Simulation summary

LDA run on Nb4Te3SSe4, free-standing 2D crystal, uniaxial ε = +3.2% along the shortest lattice translation (remark: doubtful) finished: work function = 5.18 eV
LDA run on C16 Al2Cu, P = 6 GPa finished: volume = 13.4 Å³/atom; vs measured: Al2Cu (I4/mcm) at ambient pressure: volume = 14.96 Å³/atom (diffraction)
r2SCANh run on KRbInNaCl6 (F-43m), on the lattice of KRbInCuCl6 finished: computed band gap = 4.89 eV
PBEsol run on GeSi2O6 (C222) finished: lattice constant a = 5.143 Å, lattice constant b = 9.049 Å, lattice constant c = 5.669 Å, density = 2.830 g/cm³, mean distance to the nearest neighbour = 1.630 Å, shortest distance from Ge to its first shell of neighbours = 1.731 Å